Ba2BiTaO6 (Amm2) was studied in DFT-LDA (remark: doubtful), where its harmonic mean of the directional hole effective masses equals 0.295 m_e.

Within PBE+U, Cs2Mn3ZrF12 (R-3m) is found to have a lattice parameter a of 7.755 Å and a c of 20.06 Å.

tetragonal HfO2 (uniaxially strained by +3% along [100]) was studied in DFT-LDA, where its lowest zone-centre optic mode frequency (negative when imaginary) equals -64.92 cm-1.

Within DFT (PBE), MgCr2Se4 (Fd-3m) is found to have a volume of 22.2 Å3/atom.

Within PBE+D3(BJ), Sn3S5Se (P3m1) is found to have a volume of 23.0 Å3/atom.

Within rigid-ion Morse (force field), SnSrO3 (Imma) (+1.5% (001) biaxial strain) is found to have an energy difference ΔE with respect to the unstrained lattice of 5.247 meV per atom and an average of the two in-plane principal stresses (tension taken as positive) of 4.100 GPa.

Within DFT (PBEsol), Co5IrW2 (Amm2) is found to have a volume of 11.8 Å3/atom.

Within optB88-vdW, rock salt AgF (Fm-3m) is found to have a volume of 15.5 Å3/atom. When AgF (Fm-3m) is measured, the volume is 14.89 Å³/atom (diffraction).

TiMoHfN3 (P3m1) was studied in SCAN, where its mean density of states in a window of roughly ±0.2 eV centred on E_F equals 0.485 states/eV per atom.

Within DFT (PBEsol), SnHfSr2O6 (I4/m) (remark: without LO-TO splitting) is found to have an ω_max(Γ) of 794 cm-1.

SnHf2MoS8 (P3m1) (at 8 GPa) was studied in rVV10, where its mean density of states in a window of roughly ±0.4 eV centred on E_F equals 0.207 states/eV per atom.

PtPdIn2 (C2/m) was studied in PET-OMAD-S (machine-learned potential) (remark: without LO-TO splitting), where its ω_max(Γ) equals 194 cm-1.

Within DFT (PBEsol), monoclinic RbTaO3 (C2/m) (+2.4% uniaxial strain along [010]) is found to have a largest O–ligand distance in the first coordination shell of 2.083 Å and an average transverse strain of -0.733 %.

ordered Sn0.5Ge0.25Si0.25 (Cm) (uniaxially strained by +1.6% along [100]) was studied in RPBE, where its mean density of states in a window of roughly ±0.4 eV centred on E_F equals 0.068 states/eV per atom.

Within DFT-LDA, Al3As2Sb (P3m1) (remark: without LO-TO splitting) is found to have an ω_max(Γ) of 375 cm-1.

ordered Mo0.5W0.5N (Pmm2) was studied in DFT (PBEsol) (remark: without LO-TO splitting), where its ω_max(Γ) equals 583 cm-1.

Within WC, Al5Ta (P6322) is found to have a formation energy from the elements of -0.17 eV per atom.

Within PET-OMat-S (machine-learned potential), ZnBe3SSe3 (R3m) is found to have a lowest zone-centre optic mode frequency (negative when imaginary) of 105.5 cm-1.

Within r2SCAN meta-GGA, beta-MoB (Cmcm) is found to have a lattice parameter a of 3.149 Å, a cell length b of 8.506 Å, a c of 3.085 Å, a crystallographic density D_x of 8.580 g cm⁻³, a ⟨d_NN⟩ of 2.083 Å and a shortest B–neighbor distance in the first coordination shell of 1.846 Å. Experimentally, it has a = 3.142, b = 8.496, c = 3.072 Å (on the paper's own axes) and a density of 8.4 g/cm³ (β).

Within DFT (PBEsol), AuCuO2 (R-3m) is found to have a volume of 14.3 Å3/atom.

BiMn2Cl (P3m1) (pressurized to 6 GPa) was studied in r2SCANh, where its max. atomic spin moment m_s equals 4.146 Bohr magnetons.

Within EAM (force field), Al5AuW2 (P4/mmm) (pressurized to 5 GPa) is found to have a volume of 16.4 Å3/atom.

Sr4VNbO8 (Cmmm) was studied in PBE+U, where its net magnetic moment μ equals 0.00 μB/atom.

Within DFT (PBEsol), Hf2Si3C5 (P3m1) is found to have a volume of 12.4 Å3/atom.

Heusler SnRh2Mn (Fm-3m) was studied in DFT (PBEsol), where its volume equals 14.9 Å3/atom. In the lab, it shows a volume of 15.27 Å³/atom (diffraction).

Within MACE-MPA-0 (machine-learned potential), Ca3W2O9 (R-3c) is found to have a second-order elastic constant C11 of 142.6 GPa, a second-order elastic constant C12 of 58.99 GPa, a second-order elastic constant C13 of 14.55 GPa, a second-order elastic constant C33 of 116.2 GPa and a second-order elastic constant C44 of -94.06 GPa.

LaN3O6 (R3m) (-1.2% (0001) biaxial strain) was studied in DFT (PBEsol), where its volume equals 13.0 Å3/atom.

Within DFT (PBEsol), Ta2O5 (Cmmm) (-1% biaxial strain in the (100) plane) is found to have an energy difference ΔE with respect to the unstrained lattice of 4.501 meV per atom and an average of the two in-plane principal stresses (tension taken as positive) of -5.123 GPa.

CoRu2Ni (P-6m2) (keeping the MoRu2Co lattice) was studied in LAK, where its mean density of states in a window of roughly ±0.2 eV centred on E_F equals 0.842 states/eV per atom, its mean Fermi speed equals 3.726 10⁵ m/s, its spin polarization around the Fermi energy equals -21.68 % and its max. atomic spin moment m_s equals 2.141 Bohr magnetons.

Sn2TaSe6 (P-3m1) ((0001) plane strained biaxially by +3%, remaining dimensions unchanged) was studied in PBE+D3(BJ), where its mean density of states in a window of roughly ±0.2 eV centred on E_F equals 0.308 states/eV per atom, its energy difference ΔE with respect to the unstrained lattice equals 18.44 meV per atom and its average of the two in-plane principal stresses (tension taken as positive) equals 3.811 GPa.

Within GW (G₀W₀@PBEsol), AlBNP (P3m1) (-2% biaxial strain in the (0001) plane) is found to have a calculated smallest direct gap of 2.327 eV.

Within RPBE, fluorite-type Al2Pt is found to have a volume of 17.9 Å3/atom. Experiment gives Al2Pt (Fm-3m) a volume of 17.20 Å³/atom (diffraction).